Mo3S4Se2, 2D form | HSE06 | computed VBM–CBM gap: 2.07 eV
zinc blende ScN | MACE-MPA-0 (machine-learned potential) | cell volume per atom: 14.7 Å³/atom; vs expt.: ScN (Fm-3m): volume 11.46 Å³/atom (diffraction)
ordered Cd0.5Zn0.5S0.2Te0.8 in #8, +2% (100) biaxial strain | Stillinger-Weber (force field) | cell volume per atom: 29.8 Å³/atom
TiSiC2 in P3m1 | PBEsol | computed VBM–CBM gap: 1.04 eV
InAgO in #12 | PBE | formation energy per atom: -0.40 eV per atom
ScPb2SbO6 in #123, ordered, space group P4/mmm, 33% unlike pairs | PBEsol | cell volume per atom: 13.3 Å³/atom
orthorhombic CrB, -2% uniaxial deformation along [010] | PBEsol | DOS within ~0.2 eV of E_F: 0.667 states/eV per atom | average Fermi velocity: 3.412 10⁵ m/s | energy relative to the unstrained structure: 5.948 meV per atom | uniaxial stress (tension positive): -11.87 GPa
Re3B in #63, P = 10 GPa | r²SCAN | longest Re–X distance (X = first-shell neighbor): 2.227 Å | ΔV/V_0: -2.363 %
ordered Ba0.5Sr0.5HfO3 in #123, fixed BaSrTi2O6 cell | PBE | C33: 601.5 GPa | C44: 93.89 GPa | Hill-averaged Poisson ratio: 0.296 | v_L (polycrystal): 7.307 km/s | aggregate shear-wave velocity V_S: 3.932 km/s | elastic Debye temperature θ_D: 560.6 K
B1 AlN, +1.6% (111) biaxial strain | PET-MAD-S 1.6 (machine-learned potential) | cell volume per atom: 8.5 Å³/atom; vs expt.: unstrained AlN (P63mc): volume 10.43 Å³/atom (diffraction)
Tl2Ba2CuO6 in Cmce, -1.6% biaxial strain in the (001) plane | PET-MAD-S 1.6 (machine-learned potential) | cell volume per atom: 15.7 Å³/atom; vs expt.: unstrained Tl2Ba2CuO6 (Cmce): volume 15.87 Å³/atom (diffraction)
ordered Ge0.3Si0.7 in #8, +1% (100) biaxial strain | GFN1-xTB (tight binding) | computed lowest direct bandgap: 0.785 eV
hexagonal CdS, -1.2% (11-20) biaxial strain | PBEsol | lattice strain perpendicular to the (11-20) planes: 1.406 %
ordered GaSb0.25As0.5P0.25 in #111, +1% (001) biaxial strain | PBEsol | energy relative to the unstrained structure: 1.576 meV per atom | mean in-plane normal stress in the tension-positive convention: 1.021 GPa
HfTaN2 in #187, +0.5% uniaxial deformation along [0001] | RPBE+SOC | DOS within ~0.2 eV of E_F: 0.310 states/eV per atom | average Fermi velocity: 4.933 10⁵ m/s
CaMn5Ir2 in #38 | PBE | DOS within ~0.2 eV of E_F: 1.039 states/eV per atom | spin polarization near the Fermi level: -3.12 % | maximum spin magnetic moment on a single atom: 3.557 μB
TiPtS4 in P2/m | PBE+D3(BJ) (remark: doubtful: the gap is so narrow that the bands may be inverted) | m_e*: 0.38 m_e
MnCr2O4 in #109, +3% (100) biaxial strain | PBE | maximum spin magnetic moment on a single atom: 3.780 μB
Ti2CO2 in I4/mmm, at 6 GPa | PBE+D3(BJ) | lattice parameter along the a axis: 3.817 Å | lattice parameter c: 7.798 Å | mass density: 4.084 g/cc | mean nearest-neighbor separation: 2.031 Å | avg. NN distance at the O site (4 neighbors): 2.214 Å
ordered In0.5Ga0.5N in #156, -4.5% uniaxial deformation along [1-100] | MACE-MPA-0 (machine-learned potential) | cell volume per atom: 13.5 Å³/atom
TaNbHfN3 in #38 | SCAN (remark: doubtful: it includes the strain energy of another functional's geometry) | formation energy per atom: -1.40 eV per atom
ordered CdS0.5Te0.25Se0.25 in #38 | LDA (remark: doubtful: it includes the strain energy of another functional's geometry) | formation energy per atom: -0.51 eV per atom
Sn5C3 in #25 | PET-MAD-S 1.6 (machine-learned potential) (remark: without LO-TO splitting) | highest-frequency Γ mode without LO–TO splitting: 592 cm⁻¹
BaPO3 in #14 | PBEsol | formation energy per atom: -2.76 eV per atom